CaCo₂Ge₂ in I4/mmm, tetragonal was studied in r2SCAN meta-GGA, where its atomic volume equals 15.9 Å3/atom. Within r2SCAN meta-GGA, Cd₄SeTe₄Zn in I4̄m2, tetragonal (ε_biax = -1.5% in the (001) plane) is found to have an atomic volume of 32.2 Å3/atom. Sn5PbTe6 in P-31m was studied in LAK, where its atomic volume equals 36.0 Å3/atom. Li₂O₆TeTi in Fm3̄m, cubic was studied in r2SCAN meta-GGA, where its atomic volume equals 11.1 Å3/atom. Sc2ZnGa in P4/mmm was studied in DFT (PBEsol), where its atomic volume equals 18.0 Å3/atom. Within DFT (PBEsol), AlAsInSb in R3m, rhombohedral is found to have an atomic volume of 28.7 Å3/atom. Within DFT (PBEsol), Cd2SiO4 in I-42d is found to have an atomic volume of 13.7 Å3/atom. BiRbS₂ in R3̄m, rhombohedral was studied in DFT (PBEsol), where its atomic volume equals 28.0 Å3/atom. As₂SnZn in R3m, rhombohedral was studied in PET-OMat-S (machine-learned potential), where its atomic volume equals 26.4 Å3/atom. In experiments on As2SnZn (I-42d), the volume is 25.04 Å³/atom (diffraction). AuBaCaSb in F4̄3m, cubic was studied in DFT (PBEsol), where its atomic volume equals 29.5 Å3/atom. Within TM, AlAsIn₂P₂ in P3m1, trigonal (ε_biax = -3% in the (0001) plane) is found to have an atomic volume of 23.4 Å3/atom. AlCuY₂ in Fm3̄m, cubic was studied in MS-PBEl, where its atomic volume equals 22.9 Å3/atom. COTaV in P6̄m2, hexagonal was studied in DFT (PBEsol), where its atomic volume equals 11.5 Å3/atom. Within SevenNet-l3i5 (machine-learned potential), AgCuF₈Sr₂ in Fmmm, orthorhombic is found to have an atomic volume of 15.4 Å3/atom. Within r2SCAN meta-GGA, AgOSc in P4/nmm, tetragonal is found to have an atomic volume of 15.7 Å3/atom. Within DFT-LDA, NaZn2GaO4 in I-42m (+1% biaxial strain in the (110) plane) is found to have an atomic volume of 11.9 Å3/atom. Ta2Co in I4/mcm (-3% biaxial strain in the (001) plane) was studied in HSE06 hybrid DFT, where its atomic volume equals 14.6 Å3/atom. In experiments on unstrained Ta2Co (I4/mcm), the volume is 15.49 Å³/atom (diffraction). GaTe₃Y in Cmc2₁, orthorhombic was studied in HSE06+D3(BJ), where its atomic volume equals 32.0 Å3/atom. Within PBEsol+D3, zinc-blende HgSe (ε_biax = +1% in the (110) plane) is found to have an atomic volume of 28.2 Å3/atom. Experiment gives unstrained HgSe (F-43m) a volume of 28.07 Å³/atom (diffraction). Ca₂LiNS in P4/mmm, tetragonal was studied in r2SCAN meta-GGA, where its atomic volume equals 17.7 Å3/atom. Within DFT-LDA, BaLaZn2Sn2 in P-3m1 is found to have an atomic volume of 26.9 Å3/atom. Si₂W in Fmmm, orthorhombic was studied in HSE06 hybrid DFT, where its atomic volume equals 13.4 Å3/atom. Experimentally, Si2W (I4/mmm) has a volume of 13.48 Å³/atom (diffraction). Within vdW-DF, CuInLaSr in F4̄3m, cubic is found to have an atomic volume of 30.6 Å3/atom. WMn2Pt in P4/mmm was studied in DFT (PBEsol), where its atomic volume equals 12.9 Å3/atom. AsGeTi in I4mm, tetragonal was studied in r2SCAN meta-GGA, where its atomic volume equals 16.0 Å3/atom. Within MACE-MPA-0 (machine-learned potential), Ga3Al2P2Bi3 in R3m is found to have an atomic volume of 27.2 Å3/atom. Within SCAN+rVV10, PtSnTe3S in P3m1 (+0.5% uniaxial strain along [11-20]) is found to have an atomic volume of 25.5 Å3/atom. CuIn₄Ni in P4/mmm, tetragonal was studied in OFR2, where its atomic volume equals 19.7 Å3/atom. AlAsGa₂P₂ in I4̄m2, tetragonal (ε_biax = -1.5% in the (001) plane) was studied in r²SCAN-L, where its atomic volume equals 20.8 Å3/atom. Within r²SCAN+SOC, Al7P4Sb3 in R3 is found to have an atomic volume of 23.9 Å3/atom. Ag4SnSb in P4mm was studied in DFT (PBEsol), where its atomic volume equals 20.0 Å3/atom. Within r2SCAN meta-GGA, CaO is found to have an atomic volume of 13.9 Å3/atom. Experiment gives it a volume of 13.95 Å³/atom (298 K, diffraction).